First-principles data

[r²SCAN] cubic ReTe2 (space group Pa-3, no. 205): calculated band gap = 0.00 eV
[r²SCAN] orthorhombic BaSnS3 (space group Imma, no. 74): net magnetic moment = 0.00 μB/atom
[vdW-DF-cx] rhombohedral ZnPtO3 (space group R-3, no. 148): net magnetic moment = 0.00 μB/atom
[HSE] orthorhombic SmTbMn2O6 (space group Pmn2_1, no. 31) (remark: 4f levels left out): narrowing of the HSE06 gap on aligning the spins = 0.85 eV, HSE06 gap with parallel spins = 1.75 eV
[HSE] orthorhombic Cs3Co2O5 (space group P2_12_12_1, no. 19): calculated band gap = 2.74 eV
[r²SCAN+U fit to orders] orthorhombic Ni3FeO4 (space group Cmmm, no. 65), transition: Néel: Curie-Weiss temperature by the fit to orders = -274 K, magnon bandwidth by the fit to orders = 123 meV
[a Pourbaix diagram (r²SCAN+rVV10, with tabulated energies of ions and oxides)] triclinic B4O5F2 (space group P1, no. 1), pH: 7: driving force to decompose in water at pH 7 and 1.23 V = 0.36 eV per atom, share of its atoms other than O and H that dissolve or leave as gas at pH 7 and 1.23 V = 100 %, volume of the solids with oxygen that it turns into at pH 7 and 1.23 V, over its own = 0.0
[r²SCAN] orthorhombic Cs2PtHg (space group Cmcm, no. 63): density = 6.85 g/cm³, energy above competing phases = 91 meV/atom, cohesive energy = 2.04 eV/atom, states at Fermi level = 0.16 per eV per atom
[r²SCAN] monoclinic SrMgP2O7 (space group P2_1/c, no. 14): volume = 12.7 Å³/atom; vs experiment: volume 12.72 Å³/atom (293 K, diffraction)
[r²SCAN] orthorhombic ReCoGa4 (space group F222, no. 22): shear modulus = 87.6 GPa, Young's modulus = 225 GPa
[r²SCAN] tetragonal Sr4IrO7 (space group P-42_1m, no. 113): density = 5.02 g/cm³, cohesive energy = 4.81 eV/atom
[r²SCAN+U] tetragonal Rb3MnF6 (space group I4_1/a, no. 88) (remark: the magnetic order is undecided): largest atomic moment = 3.30 μB, magnetisation = 0.26 T